RbSn2Br5 in Fmmm, K substituting for Rb, 1 in 4 | HSE06 | calculated maximum bandgap in the neighbourhood of the Fermi energy 3.167 eV | calculated HOMO-LUMO energy gap ΔE_HL 3.167 eV [observed: undoped RbSn2Br5 (I4/mcm): optical gap 3.2 eV (powder, optical spectroscopy)]
InAl4As4Sb in R3m, #160 | HSE06 | calculated maximum bandgap in the neighbourhood of the Fermi energy 1.305 eV | calculated HOMO-LUMO energy gap ΔE_HL 1.305 eV
Ca3BPO3 in P6_3/mmc, #194 | HSE06 | calculated maximum bandgap in the neighbourhood of the Fermi energy 3.295 eV | calculated HOMO-LUMO energy gap ΔE_HL 3.295 eV
TlBC4N4 in C2/c, #15 | PBEsol | calculated maximum bandgap in the neighbourhood of the Fermi energy 4.806 eV | calculated HOMO-LUMO energy gap ΔE_HL 4.806 eV